TiPdGe (space group P-62m) (-1% uniaxial strain along [11-20]) was studied in N12, where its density of states within about 0.2 eV of the Fermi energy equals 0.520 states/eV per atom, its strain energy Es equals 0.955 meV atom⁻¹ and its uniaxial stress (tension positive) equals -1.680 GPa.

TiSnTe4 (space group P3m1) was studied in r²SCAN+SOC, where its density of states within about 0.2 eV of the Fermi energy equals 0.434 states/eV per atom.

SnAuCu (space group I4/mmm) was studied in AM05, where its density of states within about 0.2 eV of the Fermi energy equals 0.287 states/eV per atom.

NiPt2W (space group I4/mmm) (using the WRu2Ni cell parameters) was studied in AM05, where its density of states within about 0.2 eV of the Fermi energy equals 0.606 states/eV per atom, its average electron speed at the Fermi level equals 3.740 10⁵ m/s and its largest local spin magnetic moment μ_spin equals 0.000 μB.

Within LDA, Pt3TeS3Se2 (space group P3m1) is found to have a density of states within about 0.2 eV of the Fermi energy of 0.203 states/eV per atom.

AuBPAs (space group Pmm2) was studied in HSE06, where its density of states within about 0.2 eV of the Fermi energy equals 0.163 states/eV per atom and its average electron speed at the Fermi level equals 8.580 10⁵ m/s.

MoAl4 (space group I4/m) was studied in mBEEF, where its density of states within about 0.2 eV of the Fermi energy equals 0.496 states/eV per atom.

RhZrHf2 (space group P4/mmm) (uniaxial strain ∥ [110]: +1.6%, transverse dimensions constant) was studied in HSE06, where its density of states within about 0.2 eV of the Fermi energy equals 0.709 states/eV per atom, its average electron speed at the Fermi level equals 4.175 10⁵ m/s, its strain energy Es equals 3.562 meV atom⁻¹ and its uniaxial stress (tension positive) equals 3.470 GPa.

TaCo2Al (space group Fm-3m) was studied in SCAN, where its density of states within about 0.2 eV of the Fermi energy equals 0.199 states/eV per atom, its average electron speed at the Fermi level equals 5.192 10⁵ m/s, its DOS spin polarization near EF equals 100 % and its largest local spin magnetic moment μ_spin equals 1.164 μB. Experiment gives it an ordered moment of 0.75 μB (for Co).

Au2AgAl (space group C2/m) (on the lattice of Au2AgZn) was studied in HSE06, where its density of states within about 0.2 eV of the Fermi energy equals 0.216 states/eV per atom and its average electron speed at the Fermi level equals 11.18 10⁵ m/s.

Al3NiAg2 (space group P4/mmm) was studied in r²SCAN+rVV10, where its density of states within about 0.2 eV of the Fermi energy equals 0.191 states/eV per atom.

Within r²SCAN+D3(BJ), Hf3Te2 (space group I4/mmm) (uniaxial [100] strain of +4.5%) is found to have a density of states within about 0.2 eV of the Fermi energy of 0.428 states/eV per atom, a strain energy Es of 15.47 meV atom⁻¹ and a uniaxial stress (tension positive) of 4.811 GPa.

Within r2SCAN, Pt3Co (space group C2/m) (+3.6% (001) biaxial strain, out-of-plane dimension fixed) is found to have a density of states within about 0.2 eV of the Fermi energy of 0.906 states/eV per atom, an average electron speed at the Fermi level of 3.775 10⁵ m/s, a DOS spin polarization near EF of -38.96 %, a largest local spin magnetic moment μ_spin of 2.309 μB, a strain energy Es of 53.54 meV atom⁻¹ and an average of the two in-plane principal stresses (tension taken as positive) of 15.03 GPa. In the lab, unstrained Pt3Co (Cu3Au type, Pm-3m) shows an ordered moment of 1.64 μB (for Co, atomically ordered).

Ni4CoMn (space group Pmm2) (at 20 GPa) was studied in HSE06, where its density of states within about 0.2 eV of the Fermi energy equals 0.302 states/eV per atom, its DOS spin polarization near EF equals -33.91 % and its largest local spin magnetic moment μ_spin equals 3.839 μB.

RhMo (space group Cmmm) was studied in HSE06, where its density of states within about 0.2 eV of the Fermi energy equals 0.634 states/eV per atom and its average electron speed at the Fermi level equals 4.807 10⁵ m/s.

Within LDA, Al2PtRh (space group Pmmm) is found to have a density of states within about 0.2 eV of the Fermi energy of 0.275 states/eV per atom and an average electron speed at the Fermi level of 7.772 10⁵ m/s.

ZnCuNiMg (space group F-43m) (at 2.5 GPa) was studied in r2SCAN, where its density of states within about 0.2 eV of the Fermi energy equals 0.395 states/eV per atom and its average electron speed at the Fermi level equals 8.203 10⁵ m/s.

Within r2SCAN, GaBNSb (space group P3m1) (+3.6% (0001) biaxial strain, out-of-plane dimension fixed) is found to have a density of states within about 0.2 eV of the Fermi energy of 0.131 states/eV per atom, a Drude plasma energy ħω_p averaged over directions of 2.649 eV, a Drude plasma frequency for light polarized in the basal plane of 2.987 eV, a ħω_p,c of 1.792 eV, a mean ρ0 × λ over crystal directions of 40.77 10⁻¹⁶ Ω m² and an in-plane ρλ product of 32.40 10⁻¹⁶ Ω m².

CrB-type YGe ((001) plane strained biaxially by +1.6%) was studied in HSE06, where its density of states within about 0.2 eV of the Fermi energy equals 0.384 states/eV per atom, its average electron speed at the Fermi level equals 5.782 10⁵ m/s, its strain energy Es equals 6.862 meV atom⁻¹ and its average of the two in-plane principal stresses (tension taken as positive) equals 2.840 GPa.

Pt8Co (space group I4/mmm) was studied in PBEsol, where its density of states within about 0.2 eV of the Fermi energy equals 1.370 states/eV per atom, its DOS spin polarization near EF equals -33.58 % and its largest local spin magnetic moment μ_spin equals 2.117 μB.

Within LDA, In3SbS3 (space group Cm) is found to have a density of states within about 0.2 eV of the Fermi energy of 0.037 states/eV per atom.

GaCuMg (space group P-62m) was studied in PBEsol, where its density of states within about 0.2 eV of the Fermi energy equals 0.334 states/eV per atom.

Within HSE06, Al2Ti (space group P6/mmm) is found to have a density of states within about 0.2 eV of the Fermi energy of 0.587 states/eV per atom and an average electron speed at the Fermi level of 4.204 10⁵ m/s.

WMoSn (space group I4/mmm) (+1% biaxial strain in the (001) plane) was studied in revTPSS, where its density of states within about 0.2 eV of the Fermi energy equals 0.355 states/eV per atom.